DFT results

## Cr3Si-type Nb<sub>3</sub>Sb, uniaxial strain ∥ [110]: +2%
DFT-PBEsol results
computed band gap: 0.0 eV
experiment: unstrained Nb3Sb (A15, Pm-3n): band gap = 0 eV (a metal, no gap)

## BaPbAsI (Pmm2)
AM05 results
remark: doubtful: it relaxed to a cell whose proportions differ from the given one's by over 8%
lowest optical phonon at the zone centre (negative if imaginary): -30.18 cm⁻¹

## 3C-silicon carbide, uniaxial strain ∥ [001]: +1.2%
DFT-PBEsol results
density: 3.196 g/cm³
mean distance to the nearest neighbour: 1.891 Å
shortest distance from Si to its first shell of neighbours: 1.891 Å
longest distance from Si to its first shell of neighbours: 1.891 Å
mean transverse strain: -0.303 %
experiment: unstrained SiC (β, F-43m): density = 3.2 g/cm³ (powder)

## Co (cobalt) (Fd-3m)
EAM (force field) results
volume: 12 Å³/atom
experiment: Co (Fm-3m): volume = 11.13 Å³/atom (291 K, diffraction)

## FePtPdNi (Pmmm)
LDA (VWN) results
magnetic moment: 1.1 μB/atom

## GdNi8Si3 (C2/c)
PBE+U results
lattice constant a: 6.311 Å
lattice constant b: 13.69 Å
lattice constant c: 7.488 Å
β of the conventional cell: 113.6 °
experiment: a = 6.326, b = 13.725, c = 7.495 Å (Guinier powder X-ray diffraction, on the paper's own axes)

## CuO<sub>2</sub> (copper peroxide) (Fd-3m)
DFT-PBE results
density of states within about 0.4 eV of the Fermi level: 0.774 states/eV per atom
spin polarisation near the Fermi level: 61.25 %
largest spin moment on one atom: 0.316 μB

## Tl<sub>2</sub>PdCl<sub>4</sub> (P4/mmm)
DFT-PBEsol results
lowest optical phonon at the zone centre (negative if imaginary): 34.37 cm⁻¹

## Mg2SSe (P3m1), +2% uniaxial strain along [0001], other dimensions held
DFT-PBEsol results
energy relative to the unstrained cell: 2.187 meV/atom
uniaxial stress, positive in tension: 1.480 GPa

## WSb2 (Pnnm)
DFT (LDA) results
formation energy: 0.4 eV/atom

## SnCdSeTe (P4/mmm)
DFT-PBEsol results
density of states within about 0.2 eV of the Fermi level: 0.230 states/eV per atom
mean Fermi velocity: 6.687 10⁵ m/s

## CsCl-type NiGa
DFT (LDA) results
density of states within about 0.2 eV of the Fermi level: 0.456 states/eV per atom
mean Fermi velocity: 6.729 10⁵ m/s
Drude plasma energy (mean over directions): 7.057 eV
resistivity times mean free path, ρλ (mean over directions): 7.196 10⁻¹⁶ Ω m²